compound & space group & system & theory & remark & volume per atom [Å³/atom] & experiment \\
\hline
tetragonal Sr$_{2}$Hf$_{2}$O$_{5}$Te & No. 97 & pressurized to 6 GPa & PBEsol & - & 15.6 & - \\
orthorhombic Na$_{4}$AgF$_{3}$Br$_{2}$ & No. 71 & -2% axial strain in the [010] direction & PET-MAD-S 1.6+D3(BJ) (machine-learned potential) & - & 17.6 & - \\
cubic Hg$_{4}$Se$_{3}$S & No. 215 & - & r2SCAN & doubtful & 28.8 & - \\
rhombohedral PtCo$_{3}$SnS$_{2}$ & No. 166 & +0.8% axial strain in the [0001] direction & PET-OMat-S (machine-learned potential) & - & 15.1 & - \\
rock-salt zirconium nitride & - & - & AM05 & - & 11.8 & volume = 11.99 Å³/atom (diffraction) \\
MgAl & Imma & - & MS2 & - & 19.0 & - \\
orthorhombic MgAg$_{2}$ & No. 71 & -2.25% axial strain in the [001] direction & PBEsol & - & 17.1 & - \\
trigonal In$_{3}$AlGa$_{2}$As$_{6}$ & No. 157 & - & LDA & - & 24.7 & - \\
orthorhombic strontium hafnate (SrHfO$_{3}$) & No. 74 & - & PBEsol & - & 13.4 & - \\
cubic TaW & No. 221 & - & r2SCAN & - & 16.9 & - \\
InAlSb2 & I-42d & +3% biaxial strain in the (001) plane & PBE+D4 & - & 32.9 & - \\
rhombohedral Pb$_{4}$GeSeTe$_{4}$ & No. 160 & (0001)-plane biaxial strain: +1.6% & PBEsol & - & 31.3 & - \\
monoclinic MnFe$_{3}$ & No. 12 & +1.5% axial strain in the [100] direction & LDA & - & 9.8 & - \\
Ge2Ga2Te5 & P-3m1 & - & PET-OMat-S (machine-learned potential) & - & 28.3 & - \\
orthorhombic CaPbHf$_{2}$O$_{6}$ & No. 38 & pressurized to 2.5 GPa & r2SCAN & - & 13.3 & - \\
rhombohedral GaAl$_{3}$O$_{6}$ & No. 146 & (0001)-plane biaxial strain: +2.4% & PBE & - & 9.4 & - \\
tetragonal W$_{7}$Ta & No. 115 & - & EAM (force field) & - & 16.8 & - \\
orthorhombic Ge$_{3}$Si$_{11}$ & No. 44 & pressurized to 1.5 GPa & Tersoff (force field) & - & 20.2 & - \\
BiVSe4 & P21/m & started as P21 & PET-OMat-S (machine-learned potential) & - & 37.5 & - \\
SbTaO4 & Cmmm & - & MACE-MPA-0+D3(BJ) (machine-learned potential) & - & 13.8 & SbTaO4 (Pnna): volume = 13.37 Å³/atom (diffraction) \\
tetragonal ZrNbN$_{2}$ & No. 123 & -1.5% axial strain in the [100] direction & PBE & - & 11.4 & - \\
Ag6GeCrS8 & Pm & +2% biaxial strain in the (010) plane & PET-OMAD-S (machine-learned potential) & - & 21.3 & - \\
orthorhombic Fe$_{3}$Pd & No. 65 & pressurized to 3 GPa & MEAM (force field) & - & 12.4 & Fe3Pd (Pm-3m) at ambient pressure: volume = 13.91 Å³/atom (diffraction) \\
tetragonal K$_{3}$TaNb$_{2}$O$_{9}$ & No. 123 & - & PET-OMat-S (machine-learned potential) & - & 13.2 & - \\